Calculated properties

Task: estimate the PET-MAD-S 1.6 (machine-learned potential) result for Fr$_{3}$AtI$_{2}$Br$_{3}$Cl$_{3}$ (Cm).
Answer: polycrystalline shear wave velocity 1.328 km s⁻¹ and Debye temperature from elastic wave velocities 130.1 K

Q: What does DFT-r2SCAN give for AlInMgO$_{4}$ (Imma)?
A: The calculated energy gap is 3.39 eV.

Task: estimate the DFT-r2SCAN result for Li6YLuBi4 (C2/m).
Answer: volume per atom 22.4 Å^3/atom

Q: What does DFT-HSE06 give for RbNa2AgS2 (Pnnm)?
A: The effective mass of electrons is 0.46 m_0.

Task: estimate the TPSS result for RbAuF6 (R-3m) (on the lattice of CsAuF6).
Answer: calculated energy gap 2.63 eV

Task: estimate the DFT-r2SCAN result for SnNiSc (P6$_{3}$mc).
Answer: heat of formation -0.65 eV/atom

Task: estimate the optB86b-vdW result for Ti$_{2}$ZrSe$_{6}$ (R$\bar{3}$) (+3% biaxial strain in the (0001) plane).
Answer: electronic density of states near the Fermi level (within about 0.2 eV) 0.311 states/eV per atom

Q: What does SevenNet-l3i5 (machine-learned potential) give for Al$_{5}$RhCa (P4/mmm)?
A: The bulk modulus B is 81 GPa.

Q: What does r²SCANh give for ferroelectric TaLiO$_{3}$ (R3c) (at 5 GPa)?
A: The calculated direct band gap is 5.318 eV.
Measurements on TaLiO3 (R3c) at ambient pressure find a smallest direct gap of 4.9 eV (298 K).

Task: estimate the DFT-r2SCAN result for CrLu$_{2}$O$_{6}$ (I$\bar{4}$2m).
Answer: directional harmonic mean hole mass ⟨1/m$_{h}$*⟩⁻¹ 2.195 m_0

Q: What does DFT-PBEsol give for TiO$_{2}$-II (Pbcn)?
A: The ε(0) is 67.6.
When TiO2 (rutile, P42/mnm) is measured, the static permittivity is 100 (static).

Q: What does MACE-MPA-0 (machine-learned potential) give for Lu4Ti2MgZnN2 (I4/mmm)?
A: The bulk modulus B is 102 GPa.

Task: estimate the DFT-r2SCAN result for ordered AlP$_{0.5}$As$_{0.25}$Sb$_{0.25}$ (Amm2) (+0.75% biaxial strain in the (001) plane).
Answer: volume per atom 23.3 Å^3/atom

Task: estimate the DFT-r2SCAN result for Cu3AsSe4 (I-42m) (+1.5% shear strain between [110] and [001]).
Answer: nearest-neighbor distance averaged over all atoms 2.390 Å, shortest Se–neighbor distance in the first coordination shell 2.378 Å and longest Se–neighbour distance in the first coordination sphere 2.467 Å

Task: estimate the HSEsol result for TiSiC2 (R3m) (at 6 GPa).
Answer: calculated energy gap 2.07 eV

Task: estimate the BLYP result for Al$_{3}$CuTi$_{4}$ (P3m1).
Answer: electronic density of states near the Fermi level (within about 0.2 eV) 0.878 states/eV per atom

Q: What does AM05 give for Mg$_{6}$CdZn$_{2}$W$_{3}$ (Fmmm) (remark: doubtful: it includes the strain energy of another functional's geometry)?
A: The heat of formation is 0.60 eV/atom.

Q: What does DFT-r2SCAN give for PtFeF$_{6}$ (R$\bar{3}$)?
A: The calculated energy gap is 0.00 eV.

Q: What does PET-OMat-S (machine-learned potential) give for Fe$_{2}$O$_{3}$ (R$\bar{3}$c)?
A: The volume per atom is 10.6 Å^3/atom.
When it is measured, the volume is 10.06 Å³/atom (diffraction).

Q: What does DFT-PBEsol give for Hf8CN (Fm-3m)?
A: The electronic density of states near the Fermi level (within about 0.2 eV) is 1.030 states/eV per atom, the G$_{VRH}$ is 81.82 GPa, the E$_{Hill}$ is 208.3 GPa, the c$_{11}$ is 251.0 GPa, the c$_{12}$ is 103.9 GPa and the c$_{44}$ is 87.83 GPa.

Q: What does DFT-PBEsol give for CdB$_{2}$SiO$_{6}$ (R$\bar{3}$)?
A: The directional harmonic mean hole mass ⟨1/m$_{h}$*⟩⁻¹ is 1.660 m_0, the G$_{VRH}$ is 80.46 GPa, the E$_{Hill}$ is 208.7 GPa, the c$_{11}$ is 405.9 GPa and the c$_{12}$ is 130.4 GPa.

Task: estimate the DFT-r2SCAN result for HgNa$_{2}$Cs$_{2}$P$_{2}$ (R$\bar{3}$m).
Answer: effective mass of electrons 0.34 m_0

Q: What does HSE06+D3(BJ) give for Nb2S (P4/nmm) (+1% uniaxial strain along [110]) (remark: without LO-TO splitting)?
A: The ω$_{max}$(Γ) is 343 cm-1.

Task: estimate the DFT (LDA) result for BeMgSi$_{2}$As$_{4}$ (I$\bar{4}$).
Answer: calculated energy gap 1.01 eV